Benchmark for Ca2PtGe3 (P6/mmm)

Lattice constant c: calculated: r2SCAN 4.225 Å | lab: 4.23 Å; 4.219 Å (diffraction)
Lattice constant a: calculated: r2SCAN 8.456 Å | lab: 8.45 Å; 8.452 Å (diffraction)
Debye temperature: calculated: r2SCAN 318 K | lab: 305 K (calorimetric, specific heat)
Volume: calculated: r2SCAN+rVV10 21.53 Å³/atom; r2SCAN 21.83 Å³/atom | lab: 21.75 Å³/atom (diffraction)